DFT results

* Ga5P2As2Sb (space group C2): MACE-MPA-0+D3(BJ) (machine-learned potential) heat of formation -0.31 eV per atom
* ScPd6Sn2 (space group P-62m): DFT (PBEsol) heat of formation -0.63 eV per atom
* MgRb2Cl2Br2 (100) (space group I4/mmm), 10.0 Å thick film: HSEsol theoretical bandgap energy 4.94 eV
* BiSc2Se (space group R-3m), Ti on the Sc site (TiSc), 1/14 substitution: vdW-DF2 density of states N(E) averaged over approximately EF ± 0.4 eV 0.567 states/eV per atom
* W2Ta5 (space group R-3m), neutral antisite W on the Ta sublattice (WTa) (next to 7 Ta and 1 W), in the tungsten-rich limit, using a cell of 28 atoms: DFT (PBEsol) defect formation enthalpy ΔHf -0.35 eV
* Mg4Ca3 (space group P63/m), neutral Ca interstitial (Ca_i), 28 atoms/cell: hybrid DFT (HSE06) density of states N(E) averaged over approximately EF ± 0.4 eV 0.608 states/eV per atom
* Zn4HgS4Se (010) (space group Imm2), 7.8 Å thick film: DFT (r2SCAN) mean nearest-neighbour (NN) spacing 2.318 Å, height difference between the highest and lowest nuclei in the film 6.454 Å, smallest interatomic separation 2.268 Å
* MgBa2AsSb (100) (space group Cmc21), 9.5 Å thick film: hybrid DFT (HSE06) electron affinity χ 2.58 eV
* CdMgI4 (space group P2/m), two-dimensional crystal, number of layers: 2: TASK electron affinity χ 3.40 eV
* Si2GeSn (space group P-3m1), P on the Ge site (PGe), 1/8 substitution: DFT (r2SCAN) cell parameter a 4.087 Å, cell length c 13.32 Å, avg. dopant–NN distance (4 neighbors) 2.409 Å, volumetric strain based on volume per atom -0.492 %
* U2N2Te (space group I4/mmm), C on the N site (CN), 1/10 substitution: DFT (LDA) (remark: doubtful: it includes the strain energy of another functional's geometry) substitution energy E_sub 3.02 eV
* Co4FeZr (space group F-43m): vdW-DF-cx density of states N(E) averaged over approximately EF ± 0.4 eV 1.287 states/eV per atom, spin polarization ratio near the Fermi energy -64.65 %, largest on-site spin moment 2.777 μB
* Cu2ScSi (001) (space group Cmcm), 6.3 Å thick film: BEEF-vdW E_vac − EF 4.11 eV
* CuLi2As (space group P-3m1), neutral Li vacancy defect (VLi) (site 2 of 2), 32 atoms/cell: hybrid DFT (HSE06) density of states N(E) averaged over approximately EF ± 0.4 eV 0.079 states/eV per atom
* Ga3Zn4CuY2 (space group P-4m2): SevenNet-l3i5 (machine-learned potential) volume per atom 18.1 Å^3/atom
* Sn4ZnPd3La2 (space group C222), Ag on the Pd site (AgPd) (5-fold site), 1/9 substitution: hybrid DFT (HSE06) density of states N(E) averaged over approximately EF ± 0.4 eV 0.348 states/eV per atom
* Si2Te3 (space group P-31m), sheet, 3 layers: r2SCAN+rVV10 E_vac − EF 4.73 eV
* CrB-type ScSi (space group Cmcm): hybrid DFT (HSE06) density of states N(E) averaged over approximately EF ± 0.4 eV 0.392 states/eV per atom
* In3Ir2TiZr2 (010) (space group Amm2), 19.3 Å thick film: DFT (PBEsol) E_vac − EF 3.93 eV
* Zn3HgS3Se (11-20) (space group R3m), 9.8 Å thick film: DFT (PBEsol) ionisation energy 5.79 eV
* BiY2SbO8 (010) (space group Cmmm), 3.6 Å thick film: hybrid DFT (HSE06) surface energy 0.93 J m⁻²
* MnTi4Se8 (space group R-3m), Pb on the Ti site (PbTi) (site 2 of 2), 1/16 substitution: DFT (r2SCAN) cell parameter a 7.285 Å, cell length c 19.11 Å, avg. dopant–NN distance (6 neighbors) 2.869 Å, volumetric strain based on volume per atom 2.658 %
* Sn2BaCs2Te4 (space group C2/m), neutral Sn vacancy defect (VSn), 27 atoms/cell: DFT (r2SCAN) average outward displacement of the defect's nearest neighbors 0.228 Å, maximum atomic displacement in the host lattice 0.458 Å
* Ni2Co (space group Immm): DFT (r2SCAN) total magnetic moment per atom 1.07 μB/atom
* NiRuCa2Ge2 (space group P-4m2), neutral antisite Ge on the Ca sublattice (GeCa), 24-atom supercell, referenced to the pure elements: DFT (r2SCAN) defect formation enthalpy ΔHf 1.64 eV
* Ga3NbTi4 (101) (space group I4/mcm), 11.2 Å thick film: DFT (r2SCAN) density of states N(E) averaged over approximately EF ± 0.2 eV 0.771 states/eV per atom, spin polarization ratio near the Fermi energy -2.49 %, largest on-site spin moment 1.240 μB
* Cu5Ta (101) (space group P4/mmm), 7.8 Å thick film: ADP (force field) surface energy 1.86 J m⁻²
* InGa2TeSe2 (space group Cm), sheet, 1 layer: r2SCAN+D3(BJ)-ATM (remark: doubtful) ionisation energy 5.46 eV
* PtPd14Bi (space group Amm2): r2SCAN+rVV10+SOC density of states N(E) averaged over approximately EF ± 0.4 eV 1.418 states/eV per atom
* PdScSi (space group P31m), neutral Pd vacancy defect (VPd), 27 atoms/cell: DFT (r2SCAN) average outward displacement of the defect's nearest neighbors -0.010 Å, maximum atomic displacement in the host lattice 0.126 Å
* Mo3S3Se2Te (space group P1), neutral S vacancy (site 2 of 3), 36-atom cell, from the pure elements: rVV10 (remark: doubtful: it relaxed to a cell whose proportions differ from the given one's by over 8%) defect formation enthalpy ΔHf 3.01 eV
* Pd (space group R-3m): EAM (force field) volume per atom 14.7 Å^3/atom [experiment: Pd (Fm-3m): volume = 14.71 Å³/atom (diffraction)]